First-principles data

Compound	Symmetry	System	Functional	Remark	Result	experiment
M'-yttrium tantalate	-	(0 0 1) facet, on: anion	r2SCAN meta-GGA	-	adsorption energy of H on an anion 1.15 eV	-
ZnIn2SnP4	I-42m	(1 1 0) facet	HSE06, as a correction to r2SCAN+rVV10	-	ionisation energy by HSE06 5.58 eV; electron affinity by HSE06 at the most stable face 4.06 eV	-
NbWS4	Pmmn	-	r2SCAN+D4	-	barrier to sliding 1.52 meV/Å²; barrier to sliding, at the harder gap if there are two 1.52 meV/Å²	-
AgIn2AsS2	I-4m2	-	r2SCAN+rVV10	-	energy of the cheapest swap of two unlike atoms 0.48 eV	-
sodium metazirconate	C2/c	(1 3 -3) facet	r2SCAN meta-GGA	-	ionization energy 5.1 eV	-
Ti2VO4	Fdd2	(0 1 0) facet	r2SCAN+U	-	ionization energy 4.0 eV	-
NbGaSi	Cmcm	-	r2SCAN+rVV10	-	elongation of the equilibrium shape 1.1; flatness of the equilibrium shape 1; share of the equilibrium shape on its main form of face 23 %; mean surface energy of the equilibrium shape 2.08 J/m²; formation energy of a 5 nm particle -0.254 eV per atom; sphericity of the equilibrium shape 0.96	-
Sc2V3O8	C2/m	-	r2SCAN meta-GGA	-	density 4.37 g/cm³; energy above competing phases 7 meV/atom; cohesive energy 6.57 eV/atom	-
TbNi4Si	Cmmm	(0 1 0) facet, spin-restricted	r2SCAN meta-GGA	-	surface energy 2.0 J/m2	-
CuZn2AlTe4	I-42m	Mn substitutional on Al (Mn_Al)	r2SCAN, against HSE06's band edges	-	defect's acceptor level, above the valence-band top 0.17 eV; defect's deepest level, from the nearer band edge 0.17 eV	-
FeSb3O7	P21	-	r2SCAN+rVV10	-	net magnetic moment 0.0 μB/atom	-
quartz (silicon dioxide)	P3221	Cu interstitial (Cu_i)	the study of a defect (r2SCAN, against HSE06's band edges)	-	defect's formation energy in mid-gap, under the growth that favours it 2.29 eV; interstitial's formation energy in mid-gap, from its element 2.29 eV	-
Sr3MoO6	R-3	vacancy on the O sublattice (V_O)	r2SCAN, against HSE06's band edges	-	defect's deepest level, from the nearer band edge 1.44 eV	-
Zr2Nb3Re	R-3m	(02-21) facet	r2SCAN meta-GGA	-	surface energy 2.3 J/m2	-
samarium(III) telluride	Immm	-	HSE06 hybrid DFT	4f levels left out	computed band gap 1.1 eV	Sm2Te3 (Pnma): band gap = 0.7 eV
Rb3NbSe4	Pnma	-	r2SCAN+rVV10	-	density 3.97 g/cm³; energy above competing phases -108 meV/atom; cohesive energy 3.85 eV/atom	-
BaAu2	P6/mmm	-	r2SCAN+rVV10	-	computed band gap 0.0 eV	-
Y3BiO7	Cmcm	-	DD-r2SCANH with spin-orbit coupling	-	excess of the least direct gap over the band gap by DD-r2SCANH 0.23 eV	-
Rb2AuCd	Cmcm	-	r2SCAN+rVV10	-	volume 37 Å³/atom	-
D022 TaPd3	I4/mmm	partner: sapphire(0001)	a learned potential, on a structure that it relaxed and DFT didn't	-	work of adhesion to sapphire(0001) by a learned potential, on a structure that it relaxed and DFT didn't 1.55 J/m²; wetting ratio with sapphire(0001) by a learned potential, on a structure that it relaxed and DFT didn't 0.32; energy of the interface with sapphire(0001) by a learned potential, on a structure that it relaxed and DFT didn't 2.86 J/m²	-
FeAg24Sn7	Imm2	-	DFT-LDA	-	bulk modulus 118 GPa	-
CsTbMgTe3	Cmcm	-	r2SCAN+rVV10	-	shear modulus 14 GPa; Young's modulus 35 GPa	-
tin(II) metaphosphate	Pbca	-	r2SCAN+rVV10	-	formation energy -2.2 eV/atom	-
BiGa2S4	P4/nnc	-	r2SCAN meta-GGA	-	electronic permittivity by r2SCAN 6.33	-
orthorhombic ruthenium diboride	-	(1 0 0) facet	DFT (PBEsol)	-	surface energy 2.9 J/m2	-
CaNdTe2	P4/nmm	-	r2SCAN+rVV10	-	formation energy -1.8 eV/atom	-
MgNiSi2	P21/m	dilute Sb solute	r2SCAN meta-GGA	-	heat of solution of Sb 0.58 eV; heat of solution of Sb at saturation 1.46 eV; change of volume by one atom of Sb 10.5 Å³	-
Fe4Co3	R-3m	-	r2SCAN meta-GGA	-	formation energy -0.1 eV/atom	-
Sc35InSb18P18	P3m1	-	r2SCAN meta-GGA	-	formation energy -1.3 eV/atom	-
cupromolybdite (Cu3Mo2O9)	-	-	r2SCAN meta-GGA	-	volume 14 Å³/atom	volume = 13.74 Å³/atom (diffraction)
LiNiO2	C2/m	-	r2SCAN+U+rVV10	-	volume 8 Å³/atom	-
TiV	P21/m	-	r2SCAN+rVV10	-	elongation of the equilibrium shape 1.02; flatness of the equilibrium shape 1.04; share of the equilibrium shape on its main form of face 18 %; mean surface energy of the equilibrium shape 2.298 J/m²; formation energy of a 5 nm particle 0.326 eV per atom; sphericity of the equilibrium shape 0.96	-